Calculated properties

GaAlIn4Sb6 in P3m1, no. 156, -0.8% biaxial strain in the (0001) plane by PET-MAD-S 1.6 (machine-learned potential) => cell volume per atom 32.7 Å³/atom
AlSc3O6 in Cm, no. 8 by DFT-PBEsol => direction-averaged hole mass mh (harmonic mean) 2.334 m₀
AlGa2InO6 in R3, no. 146, +1% biaxial strain in the (0001) plane by PBE+D3 => calculated direct band gap 2.331 eV
lanthanum orthoniobate in I4_1/a, no. 88, at 3 GPa by PET-MAD-S 1.6 (machine-learned potential) => cell volume per atom 13.7 Å³/atom; vs lab value: LaNbO4 (C2/c) at ambient pressure: volume 13.95 Å³/atom (diffraction)